First-principles data

As measured, MgZnO2 (alloy, P63mc) has a band gap of 4.5 eV (film). At the PBE level, MgZnO2 (Cm, no. 8) (under uniaxial strain of -1.5% in the [100] direction) shows a computed Eg^dir of 1.888 eV.
At the HSEsol level, PtPdSe4 (P21/c) (+1% uniaxial strain along [001]) shows a computed Eg^dir of 1.214 eV.
At the SCAN level, BaPbZr2O6 (Pmm2, no. 25) (under uniaxial strain of -3.6% in the [100] direction) shows a computed Eg^dir of 4.033 eV.
According to HSE06@PBE, GaAl2B3N6 (Cm, no. 8) (under uniaxial strain of -3% in the [100] direction) has a computed Eg^dir of 5.761 eV.
According to mBJ, Pb2ZrTiO6 (P4mm, no. 99) (under biaxial strain of -2% in the (001) plane) has a computed Eg^dir of 3.178 eV.
At the r2SCANh level, Hf2ZrSiO8 (P-4m2, no. 115) (under 1.5 GPa pressure) shows a computed Eg^dir of 3.090 eV.
At the HSE06@PBE level, α-LiAlO2 (R-3m, no. 166) (under biaxial strain of -1% in the (0001) plane) shows a computed Eg^dir of 8.620 eV.
When Al0.5In0.5N (alloy, wurtzite, P63mc) is measured, the optical gap is 2.56 eV (film, sputtered on sapphire, degenerate n-type 10^20-10^21 cm-3, Burstein-Moss shifted). At the LDA (VWN) level, InAlN2 (I-42d) (+1.2% biaxial strain in the (001) plane) shows a computed Eg^dir of 1.314 eV.
At the PBE level, Ca2ScVO6 (I4/m, no. 87) (under biaxial strain of -1% in the (001) plane) shows a computed Eg^dir of 1.668 eV.
In the lab, unstrained OsSi (cubic, P213) shows a band gap of 0.34 eV. According to PBE, FeSi-type OsSi (under biaxial strain of +2% in the (111) plane) has a computed Eg^dir of 0.499 eV.
Experiment gives SiO2 (P42/mnm) an optical gap of 8.75 eV (single crystal, 290 K, optical absorption threshold). According to GLLB-SC, high quartz (SiO2) has a computed Eg^dir of 9.857 eV.
At the WC level, ScGaN2 (P-3m1, no. 164) (same cell size and shape as ScInN2) shows a computed Eg^dir of 0.844 eV.
At the HSE06@PBE level, GeSiO4 (C2) shows a computed Eg^dir of 6.464 eV.
At the HSE06 level, TiGe (P63mc) (on the lattice of SnGe) shows a computed Eg^dir of 1.182 eV.
At the PBE+D3 level, RbNaHI (P4mm, no. 99) shows a computed Eg^dir of 3.682 eV.
At the HSE06@PBE level, HfSiO4 (P-6m2) shows a computed Eg^dir of 6.381 eV.
According to HSE06@PBE, rhombohedral KAsF6 (R-3, no. 148) (under uniaxial strain of -1.5% in the [11-20] direction) has a computed Eg^dir of 7.264 eV.
At the PBEsol level, ScYAl2O6 (P-3m1, no. 164) (under biaxial strain of +0.8% in the (11-20) plane) shows a computed Eg^dir of 4.126 eV.
At the r2SCAN level, CdPbSSe (R3m, no. 160) (under biaxial strain of +2% in the (10-10) plane) shows a computed Eg^dir of 1.356 eV.
According to HSE06@PBE, Rb3Cl2Br (P-6m2, no. 187) (under uniaxial strain of +1.2% in the [0001] direction) has a computed Eg^dir of 5.296 eV.
According to rSCAN, BaCaTi2O6 (Fm-3m, no. 225) has a computed Eg^dir of 2.205 eV.
According to LDA, SnSi2 (C2/m, no. 12) has a computed Eg^dir of 0.662 eV.
According to PBEsol, Li4OS (P-43m, no. 215) has a computed Eg^dir of 2.922 eV.
As measured, Cu2ZnSiSe4 (wurtz-stannite, Pmn21) has a smallest direct gap of 2.35 eV (300 K). According to mBJ, Cu2ZnSiSe4 (I-4, no. 82) has a computed Eg^dir of 1.466 eV.